Simulation summary

Q: What does HSE06 give for RhGe in Pnma?
A: The volume is 15 Å³/atom.
Measurements on it find a volume of 15.01 Å³/atom (diffraction).

Q: What does PBEsol give for orthorhombic AgCu2 in No. 63?
A: The volume is 13 Å³/atom.

Task: estimate the PBEsol result for orthorhombic TaMoRu2Si2 in No. 25 (superlattice with 1/1 periodicity).
Answer: volume 14 Å³/atom

Q: What does r²SCAN give for tetragonal Pb5SnS6 in No. 123?
A: The volume is 26 Å³/atom.

Task: estimate the PBEsol result for tetragonal AgScS2 in No. 122.
Answer: volume 23 Å³/atom

Q: What does MACE-MPA-0 (machine-learned potential) give for tetragonal Ti4Co in No. 87?
A: The volume is 15 Å³/atom.

Q: What does r²SCAN give for tetragonal ordered Hf0.5Zr0.5SiSe4 in No. 82?
A: The volume is 22 Å³/atom.

Task: estimate the PET-OMat-S (machine-learned potential) result for rhombohedral Gd2Ir3Rh3C2 in No. 166 (superlattice with 1/1 periodicity).
Answer: volume 15 Å³/atom

Task: estimate the r²SCAN result for GdAsO4 in I41/amd.
Answer: volume 14 Å³/atom

Task: estimate the PET-OMat-S (machine-learned potential) result for tetragonal LaPd2SbP in No. 129.
Answer: volume 21 Å³/atom

Q: What does PBEsol give for CrHfCN in Pmma (2 + 2 superlattice)?
A: The volume is 10 Å³/atom.

Task: estimate the r²SCAN result for tetragonal Au2ZnGeTe4 in No. 82.
Answer: volume 30 Å³/atom

Q: What does r²SCAN give for monoclinic Pt2Cu3Au3 in No. 10 (superlattice with 1/1 periodicity)?
A: The volume is 15 Å³/atom.

Task: estimate the HSE06 result for rhombohedral VIrNiSi3 in No. 160.
Answer: volume 14 Å³/atom

Q: What does EAM (force field) give for AgAuCu4 in C2/m (2 + 2 superlattice)?
A: The volume is 14 Å³/atom.

Task: estimate the PBEsol result for tetragonal zinc tin antimonide in No. 122.
Answer: volume 31 Å³/atom